ordered MnCl₀.₅I₂.₅ in Amm2 by r2SCAN+rVV10 => unit-cell edge length a 6.563 angstrom, unit cell dimension b 11.97 angstrom, lattice parameter c 6.749 angstrom, mass per unit volume 4.883 g cm⁻³, mean nearest-neighbour (NN) spacing 2.644 angstrom, average distance between Cl and its 2 nearest neighbours 2.412 angstrom
Li₂AgTlCl₆ in R3, Ge_{Tl} defect, 1-in-4 replacement by HSE06 => unit-cell edge length a 6.560 angstrom, lattice parameter c 18.01 angstrom, ⟨dNN⟩ (dopant site, 6-fold coordination) 2.478 angstrom, lattice volume change on a per-atom basis -1.159 %
InGa₄P₃As₂ in I4̄m2, Ge_{As} defect, 1-in-6 replacement by r2SCAN => unit-cell edge length a 3.949 angstrom, lattice parameter c 28.54 angstrom, ⟨dNN⟩ (dopant site, 4-fold coordination) 2.501 angstrom, lattice volume change on a per-atom basis 0.036 %
MgHfPd₂ in P6₃/mmc by r2SCAN => unit-cell edge length a 4.368 angstrom, lattice parameter c 8.521 angstrom
CsNaCuP in P21/m, Si substituting for P, 1 in 8 by r2SCAN => unit-cell edge length a 6.552 angstrom, unit cell dimension b 5.306 angstrom, lattice parameter c 6.726 angstrom, ⟨dNN⟩ (dopant site, 2-fold coordination) 2.274 angstrom, lattice volume change on a per-atom basis 1.357 %
ramsdellite-type titanium dioxide by r2SCAN => unit-cell edge length a 9.435 angstrom, unit cell dimension b 2.967 angstrom, lattice parameter c 4.880 angstrom, mass per unit volume 3.883 g cm⁻³, mean nearest-neighbour (NN) spacing 1.893 angstrom, shortest nearest-neighbor distance 1.883 angstrom; vs lab value: a = 9.459, b = 2.958, c = 4.902 Å (diffraction, on the paper's own axes), density 3.87 g/cm³ (TiO2-R (ramsdellite))
Ni3InN in Pm-3m, Cd substituting for In, 1 in 8 by r2SCAN => unit-cell edge length a 3.834 angstrom, ⟨dNN⟩ (dopant site, 12-fold coordination) 2.731 angstrom, lattice volume change on a per-atom basis -0.217 %
MgZnGa in C2/m by r2SCAN => unit-cell edge length a 9.870 angstrom, unit cell dimension b 4.240 angstrom, lattice parameter c 6.555 angstrom, mass per unit volume 5.051 g cm⁻³, mean nearest-neighbour (NN) spacing 2.627 angstrom, lattice angle β of the conventional cell 130.2 °
potassium hexaboride in Pm3̄m, Se_{B} defect, 1-in-24 replacement by r2SCAN => unit-cell edge length a 4.281 angstrom, ⟨dNN⟩ (dopant site, 5-fold coordination) 2.068 angstrom, lattice volume change on a per-atom basis 4.932 %
Fe₂Pd₉Bi in P4/mmm, Pt_{Pd} defect (site 2 of 4), 1-in-18 replacement by PBEsol => unit-cell edge length a 3.919 angstrom, lattice parameter c 11.70 angstrom, ⟨dNN⟩ (dopant site, 12-fold coordination) 2.722 angstrom, lattice volume change on a per-atom basis 0.094 %
BaRhCu₂ in R3m, Sr_{Ba} defect, 1-in-8 replacement by r2SCAN => unit-cell edge length a 4.310 angstrom, lattice parameter c 16.10 angstrom, ⟨dNN⟩ (dopant site, 2-fold coordination) 2.895 angstrom, lattice volume change on a per-atom basis -0.853 %
Ag4CdGe2S7 in Cc, Se substituting for Ge (site 2 of 2), 1 in 4 by r2SCAN => unit-cell edge length a 18.00 angstrom, unit cell dimension b 6.854 angstrom, lattice parameter c 10.49 angstrom, ⟨dNN⟩ (dopant site, 4-fold coordination) 2.448 angstrom, lattice volume change on a per-atom basis 1.534 %
In₃NP₂ in I4̄m2, O_{P} defect, 1-in-10 replacement by r2SCAN => unit-cell edge length a 3.920 angstrom, lattice parameter c 16.66 angstrom, ⟨dNN⟩ (dopant site, 4-fold coordination) 2.275 angstrom, lattice volume change on a per-atom basis -2.698 %
BaPt2P3 in P21/c, Co substituting for Pt (site 1 of 3), 1 in 8 by r2SCAN => unit-cell edge length a 8.272 angstrom, unit cell dimension b 5.768 angstrom, lattice parameter c 11.77 angstrom, ⟨dNN⟩ (dopant site, 4-fold coordination) 2.224 angstrom, lattice volume change on a per-atom basis -0.910 %
β-Co2As2O7 in C2/m by HSE06 => unit-cell edge length a 6.549 angstrom, unit cell dimension b 8.674 angstrom, lattice parameter c 4.764 angstrom, mass per unit volume 4.772 g cm⁻³, mean nearest-neighbour (NN) spacing 1.754 angstrom, lattice angle β of the conventional cell 102.5 °
FePdNi₄ in C2/m by r2SCAN => unit-cell edge length a 8.027 angstrom, unit cell dimension b 3.560 angstrom, lattice parameter c 5.119 angstrom, mass per unit volume 9.515 g cm⁻³, mean nearest-neighbour (NN) spacing 2.488 angstrom, lattice angle β of the conventional cell 108.7 °
TaSn₄Se₁₀ in P3̄m1 by r2SCAN+D3(BJ) => unit-cell edge length a 3.760 angstrom, lattice parameter c 31.17 angstrom
CsLi₂Br₃ in P4̄m2, I_{Br} defect (4-fold site), 1-in-24 replacement by HSE06 => unit-cell edge length a 4.273 angstrom, lattice parameter c 10.08 angstrom, ⟨dNN⟩ (dopant site, 4-fold coordination) 2.730 angstrom, lattice volume change on a per-atom basis 1.072 %
CaCr2Se4 in P2/m by r2SCAN => unit-cell edge length a 6.394 angstrom, unit cell dimension b 3.782 angstrom, lattice parameter c 6.951 angstrom
Ba₃LaAu₄ in P4/mmm, Ga_{Au} defect (8-fold site), 1-in-16 replacement by r2SCAN => unit-cell edge length a 3.927 angstrom, lattice parameter c 15.87 angstrom, ⟨dNN⟩ (dopant site, 8-fold coordination) 3.439 angstrom, lattice volume change on a per-atom basis 0.499 %
Nb₃Al₂C in P4₁32, Zn_{Al} defect, 12.5% Zn doping by r2SCAN => unit-cell edge length a 7.089 angstrom, ⟨dNN⟩ (dopant site, 12-fold coordination) 2.873 angstrom, lattice volume change on a per-atom basis -0.254 %
PtTe2 in P-3m1, Ca substituting for Pt, 1 in 18 by r2SCAN => unit-cell edge length a 4.051 angstrom, lattice parameter c 5.665 angstrom, ⟨dNN⟩ (dopant site, 6-fold coordination) 3.039 angstrom, lattice volume change on a per-atom basis 3.782 %
ordered Ta₀.₂₅Nb₀.₇₅C in Pm3̄m, W_{Ta} defect, 1-in-4 replacement by PBEsol => unit-cell edge length a 4.440 angstrom, ⟨dNN⟩ (dopant site, 6-fold coordination) 2.210 angstrom, lattice volume change on a per-atom basis -0.475 %
wolframite-type scandium niobate, Pb_{Nb} defect, 1-in-4 replacement by r2SCAN => unit-cell edge length a 4.857 angstrom, unit cell dimension b 5.735 angstrom, lattice parameter c 5.167 angstrom, ⟨dNN⟩ (dopant site, 6-fold coordination) 2.164 angstrom, lattice volume change on a per-atom basis 3.075 %
In₄Sn in C2/m, Mg_{Sn} defect, 1-in-6 replacement by PBEsol (remark: doubtful: the k-mesh, or the interpolation on it, may be too coarse) => unit-cell edge length a 9.536 angstrom, unit cell dimension b 8.877 angstrom, lattice parameter c 6.354 angstrom
La₂YNi in P4mm, Pt_{Ni} defect, 1-in-8 replacement by r2SCAN => unit-cell edge length a 3.516 angstrom, lattice parameter c 9.314 angstrom, ⟨dNN⟩ (dopant site, 8-fold coordination) 3.037 angstrom, lattice volume change on a per-atom basis 0.273 %
Ca₃Rh₈In in R3m, Pd_{Rh} defect (site 2 of 4), 1-in-32 replacement by r2SCAN => unit-cell edge length a 5.264 angstrom, lattice parameter c 25.90 angstrom, ⟨dNN⟩ (dopant site, 6-fold coordination) 2.703 angstrom, lattice volume change on a per-atom basis 0.229 %
ZrSi2 in C2/c, Pb substituting for Si (next to 4 Si and 4 Zr), 1 in 20 by r2SCAN => unit-cell edge length a 3.724 angstrom, unit cell dimension b 14.97 angstrom, lattice parameter c 3.691 angstrom, ⟨dNN⟩ (dopant site, 8-fold coordination) 2.849 angstrom, lattice volume change on a per-atom basis 2.363 %
pentatitanium trisilicide in P6₃/mcm, Na_{Si} defect, 1-in-12 replacement by r2SCAN => unit-cell edge length a 7.487 angstrom, lattice parameter c 5.145 angstrom, ⟨dNN⟩ (dopant site, 11-fold coordination) 2.817 angstrom, lattice volume change on a per-atom basis 1.825 %
KThCuS₃ in Cmcm by r2SCAN => unit-cell edge length a 4.084 angstrom, unit cell dimension b 13.93 angstrom, lattice parameter c 10.60 angstrom; vs lab value: a = 4.076, b = 13.846, c = 10.528 Å (single crystal, single-crystal X-ray diffraction, on the paper's own axes)
ordered ZnS₀.₇₅Te₀.₂₅ in R3m, Bi_{Te} defect (site 2 of 2), 1-in-6 replacement by r2SCAN => unit-cell edge length a 3.928 angstrom, lattice parameter c 77.93 angstrom, ⟨dNN⟩ (dopant site, 4-fold coordination) 2.602 angstrom, lattice volume change on a per-atom basis 0.082 %
Mg₂Al₂S₂Se₃, nanosheet by r2SCAN => unit-cell edge length a 3.826 angstrom, z_max − z_min of the atomic positions 12.33 angstrom